Li2O2 in P-62m; r²SCAN; E_f -1.51 eV atom⁻¹ [measured: Li2O2 (P63/mmc): formation enthalpy -634.3 kJ/mol (298.15 K)]
Li3CrF4 in P4/mmm; r2SCAN+U (remark: the magnetic order is undecided); largest atomic magnetic moment 3.92 μB; saturation magnetisation μ_0M_s 0.03 T; modulus of the electron spin polarization P(EF) 55 %; energy by which FM order is favored over the best competing order 0.0 meV per magnetic atom
Na2LuO2 in R-3m; r2SCAN+rVV10; ωp,mid/ωp,max (principal values) 1
RbBa2LuS4 in Cmmm; HSE; theoretical energy gap 3.06 eV
Lu2ReAl in Fm-3m; r²SCAN; mean atomic volume 20.0 A^3/atom
AgPb2SbTe4 in Cmmm, temperature: 300; PET-OMAD, anharmonic (SCPH), static frequency at 300 K (on a structure that the potential relaxed and DFT didn't); static frequency of the lowest-lying zone-centre optic mode at 300 K by SCPH with a machine-learning interatomic potential 20 cm^-1
CsMg4SnSb2 in P4/mmm; r²SCAN; crystal density 3.84 g/cc; formation energy ΔEcp relative to the most competing phases 56 meV atom⁻¹; cohesion energy 2.47 eV atom⁻¹; DOS at EF 0.38 per eV per atom
KAg3Se2 in C2/m; r2SCAN+rVV10; mean atomic volume 23.4 A^3/atom [measured: volume 23.98 Å³/atom (diffraction)]
FeIn2GaSe4 in P1; r2SCAN+rVV10; effective hole mass mh* along the direction of largest mass 3.45 m₀; energy separation between the highest and second-highest valence bands at the VBM k-point 0.68 eV; minimum energy separation to the next conduction band for states near the CBM 0.02 eV; smallest separation ΔE_min to the next band for near-edge hole states 0.48 eV
Ra2AcTaO6 in C2/m; GW (G0W0@r2SCAN); theoretical energy gap 5.42 eV
Mg2NiPd in Fm-3m; GGA-PBEsol; mean atomic volume 14.6 A^3/atom
BaAgP in P63/mmc; r2SCAN+rVV10; E_f -0.89 eV atom⁻¹